According to PET-OMat-S (machine-learned potential), monoclinic Y₂C₃N₆ (C2/m, monoclinic) (remark: without LO-TO splitting) has a maximum zone-center phonon frequency (no LO-TO splitting) of 2084 1/cm. According to M06-SX, monoclinic GaAlBP₃ (Cm, monoclinic) has a calculated minimum direct energy gap of 1.962 eV. At the rMS-RPBEl level, cubic GaSnBi₂ (Fm3̄m, cubic) shows an average volume per atom of 26.8 Å^3/atom. According to PBEsol, monoclinic LiRhSi₂ (P2₁/m, monoclinic) has a lowest zone-center optical phonon frequency (negative if imaginary) of 72.13 1/cm. According to r2SCAN, cubic MnPt₂Sb (Fm3̄m, cubic) has an average volume per atom of 17.0 Å^3/atom. According to HSEsol, tetragonal Ni₁₂In₃Sn (P4/mmm, tetragonal) has a magnetization M of 0.36 μB/atom. At the PBEsol level, rhombohedral SbInF₆ (R3̄, rhombohedral) (-1.5% (0001) biaxial strain) shows an average volume per atom of 16.8 Å^3/atom. According to r2SCAN, orthorhombic ordered Ga₀.₅Al₀.₅Bi (Pmm2, orthorhombic) (+3% biaxial (001) strain at constant perpendicular cell length) has a ⟨σ_∥⟩ (tension positive) of 2.588 GPa. At the SevenNet-l3i5 (machine-learned potential) level, monoclinic CoPt₃Pd₄ (C2/m, monoclinic) shows a compression modulus of 197 GPa. At the EV93 level, monoclinic Sr₂In₂O₂S₃ (C2/m, monoclinic) shows an average electron effective mass of 0.31 m_e. At the MS-B86bl level, rhombohedral NaInO₂ (R3̄m, rhombohedral) (-1.6% [11̄00] uniaxial strain) shows a strain energy per atom of 2.108 meV per atom and a uniaxial tensile stress (negative in compression) of -2.982 GPa. According to r2SCAN, monoclinic BaSrGe₂Se₄ (P2/m, monoclinic) (lattice fixed to that of BaSrSn₂Se₄) has a calculated minimum direct energy gap of 1.587 eV. At the HSE06 level, orthorhombic Mg₂Hf₂SbAs (Cmcm, orthorhombic) (+1% biaxial (001) strain at constant perpendicular cell length) shows a near-Fermi-level density of states (DOS, window half-width ≈ 0.4 eV) of 0.364 states/eV per atom, a strain energy per atom of 2.789 meV per atom and a ⟨σ_∥⟩ (tension positive) of 2.015 GPa. According to PBEsol, cubic YScZnIn (P4̄3m, cubic) has a ΔE_f of -0.44 eV per atom. At the r²SCAN+D3(BJ) level, tetragonal Mo₁₀B₄AsP (I422, tetragonal) (+1% [100] uniaxial strain) shows an average volume per atom of 12.5 Å^3/atom. According to LDA, WRh (Amm2) (remark: doubtful: it includes the strain energy of another functional's geometry) has a ΔE_f of -0.08 eV per atom. According to PET-OMat-S (machine-learned potential), Ta5Cr4Mo (P4/mmm) (on the lattice of Ta5W4Mo) has a compression modulus of 146 GPa. At the HSEsol+SOC level, orthorhombic Mg₂ZrTaN₄ (Cmmm, orthorhombic) (remark: doubtful: it includes the strain energy of another functional's geometry) shows a relative energy E_rel (reference: P2/m ordering) of -31.20 meV per atom. At the r²SCAN+rVV10 level, monoclinic Ge₂Sn₂TeSSe₂ (Cm, monoclinic) shows an a-axis length of 14.44 Å, a cell length b of 4.056 Å, a lattice parameter c of 8.809 Å, a crystallographic density D_x of 5.540 g cm⁻³, an average nearest-neighbour interatomic distance of 2.631 Å and a β (conventional cell) of 125.5 °. According to SCAN, tetragonal CaPd₅AlGa (I4mm, tetragonal) (remark: doubtful: it includes the strain energy of another functional's geometry) has a ΔE_f of -0.79 eV per atom. According to PBEsol, orthorhombic ZrTa₂Ti₃Sn₃ (Amm2, orthorhombic) has a lowest zone-center optical phonon frequency (negative if imaginary) of 80.39 1/cm. According to r2SCAN, tetragonal HfNb₅AlN₇ (I4mm, tetragonal) has a crystallographic density D_x of 8.629 g cm⁻³, an average nearest-neighbour interatomic distance of 2.138 Å, an a-axis length of 3.075 Å, a lattice parameter c of 31.25 Å and a ⟨d⟩ from the Al site to its 6 NNs of 2.100 Å. At the mBJ level, CaGa2SSe3 (P1) shows a calculated band gap of 3.67 eV. According to PBEsol+DMFT, trigonal Nb₂Au₄Cd₃ (P3̄m1, trigonal) has a largest paramagnetic-state d-shell local moment at long times of 0.403 Bohr magnetons, a maximum instantaneous local moment of a d shell of 1.908 Bohr magnetons and a quasi-particle mass in units of the bare band mass of 1.248. According to vdW-DF3-opt1, monoclinic RuBi₂ (C2/m, monoclinic) has a calculated band gap of 0.00 eV. At the PBEsol level, triclinic Cd₅S₂Se₂Te (P1, triclinic) shows an average volume per atom of 22.4 Å^3/atom. At the MACE-MPA-0 (machine-learned potential) level, monoclinic Cu₂HgGeOTe₃ (Cm, monoclinic) shows a Hill-averaged shear modulus G_H of 13.86 GPa, a VRH Young's modulus of 37.33 GPa, a ν_VRH of 0.347, a polycrystalline P-wave velocity of 2.997 km s⁻¹, an isotropic aggregate V_S of 1.450 km s⁻¹ and a θ_D from the mean sound velocity of 165.6 K. At the MACE-MPA-0 (machine-learned potential) level, LuAgO2 (P63/mmc) shows a Hill-averaged shear modulus G_H of 35.88 GPa, a VRH Young's modulus of 96.69 GPa, an elastic constant C11 of 169.0 GPa, an elastic constant C12 of 55.08 GPa, an elastic constant C13 of 64.46 GPa and an elastic constant C33 of 267.9 GPa. According to PBEsol+SOC, orthorhombic U (Cmcm, orthorhombic) has a compression modulus of 164 GPa. Experimentally, U (Cmcm) has a bulk modulus of 113 GPa (single crystal, 300 K, isotropic average of measured single-crystal elastic constants). According to PET-OMat-S (machine-learned potential), Ti2V2SiGe (I4mm) has a Hill-averaged shear modulus G_H of 61.13 GPa, a VRH Young's modulus of 161.7 GPa, an elastic constant C11 of 184.5 GPa, an elastic constant C12 of 157.7 GPa, an elastic constant C13 of 98.64 GPa and an elastic constant C33 of 296.1 GPa. According to r2SCAN, orthorhombic C₂Si₃ (Imma, orthorhombic) (at 3 GPa) has a near-Fermi-level density of states (DOS, window half-width ≈ 0.2 eV) of 0.167 states/eV per atom. According to PBEsol, cubic Ta₂CrRu (Fm3̄m, cubic) has a ΔE_f of -0.26 eV per atom.